| crystal | symmetry | case | experiment | functional | remark | result |
|---|---|---|---|---|---|---|
| molybdenum monophosphide (MoP) | No. 187 | (11-20) slab, film 6.5 angstroms in thickness | - | PET-OMat-S (machine-learned potential) | - | surface energy γ 2.27 J/m² |
| wurtzite ZnO | P63mc | (10-10) surface, 11.2 Å film | electron affinity 4.6 eV ((10-10) face) | PBE+D3(BJ) | - | conduction band minimum below the vacuum level 4.86 eV |
| hafnium zirconium tin sulfide HfZrSn2S8 | No. 6 | free-standing 2D crystal, 2 ML | - | PET-OMat-S+D3(BJ) (machine-learned potential) | - | energy of cleavage 0.37 J/m² |
| Ce2SnSiO8 | I-4m2 | - | - | PBE | - | mean electronic dielectric constant ε∞ 6.300 |
| PbAl2SnO6 | R3 | - | - | LDA | - | computed largest gap near EF 1.223 eV; computed occupied-unoccupied gap 1.223 eV |
| GeSi3O8 | No. 10 | Al_Si defect (site 1 of 2), 1-in-12 replacement | - | PBEsol | - | lattice constant a 4.259 Å; b-axis lattice constant 2.740 Å; unit-cell edge length c 8.543 Å; mean distance between the dopant and its 6 nearest neighbours 1.871 Å; relative change in volume per atom 0.902 % |
| rocksalt thallous bromide | - | - | TlBr (Pm-3m): formation enthalpy -173.2 kJ/mol (298.15 K) | PW91 | doubtful: it includes the strain energy of another functional's geometry | formation energy -0.94 eV/atom |
| Mo2SeS2Te | - | free-standing 2D crystal | - | Stillinger-Weber (force field) | - | ΔE_mix vs. isostructural 2D Mo2S3Te and 2D Mo2Se3Te -4.201 meV atom⁻¹ |
| α′-Ag3In | Pm-3m | Pb substituting for Ag, 1 in 24 | - | r2SCAN | - | mean distance between the dopant and its 12 nearest neighbours 3.079 Å; relative change in volume per atom 2.599 % |
| (11-20) GeSi3 surface | No. 156 | slab thickness 3.8 Å, H-passivated | - | PBE0@PBE | - | conduction band minimum below the vacuum level 2.00 eV |
| TaNbC2 | P-6 | Pb substituting for Ta (3-fold site), 11.1% Pb | - | PBEsol | - | lattice constant a 5.307 Å; unit-cell edge length c 5.958 Å; mean distance between the dopant and its 3 nearest neighbours 2.619 Å; relative change in volume per atom 1.782 % |
| SnGe4C | No. 8 | - | - | PBEsol | - | cell volume per atom 20.7 Å³ per atom |